{"compound": "potassium copper chloride (KCuCl₂)", "space_group": "#166", "method": "r²SCAN", "remark": "without LO-TO splitting", "top optical phonon [cm-1]": 410}
{"compound": "TiAg3", "space_group": "P63/mmc", "system": "+1% biaxial strain in the (0001) plane", "method": "r2SCAN-L", "density of states within about 0.2 eV of the Fermi level [states/eV per atom]": 0.841, "spin polarisation near the Fermi level [%]": 36.03, "largest spin moment on one atom [μB]": 1.059}
{"compound": "Sc₄Ti₄Si₃Ge", "space_group": "#107", "method": "r²SCAN", "density of states within about 0.4 eV of the Fermi level [states/eV per atom]": 0.799, "highest zone-centre vibration of the computed cell [cm⁻¹]": 335.5, "energy of mixing from ScTiSi and ScTiGe in the P4/nmm structure [meV/atom]": -0.125}
{"compound": "strontium bismuth selenide (Sr₃Bi₂Se₆)", "space_group": "#166", "system": "-1.5% [1-100] uniaxial strain", "method": "HISS", "calculated band gap [eV]": 1.50}
{"compound": "Rb₂YScSeS₃", "space_group": "#6", "method": "HSE", "mean distance from Se to its 3 nearest neighbours [Å]": 2.788, "mean distance from S to its 3 nearest neighbours [Å]": 2.705}
{"compound": "hafnium platinum oxide (HfPtO₄)", "space_group": "#109", "method": "HSE", "remark": "doubtful: it includes the strain energy of another functional's geometry", "energy of formation [eV/atom]": -2.08}
{"compound": "Cs2TeBr6", "space_group": "I4/mmm", "method": "PET-OMat-S (machine-learned potential)", "volume [Å³/atom]": 40.7, "lab value": "Cs2TeBr6 (Fm-3m): volume = 35.71 Å³/atom (diffraction)"}
{"compound": "magnesium niobium nitride (Mg₂NbN₃)", "space_group": "#12", "method": "GGA-PBEsol", "remark": "doubtful", "mean electronic relative permittivity": 9.493, "long-wavelength refractive index (mean over directions)": 3.081}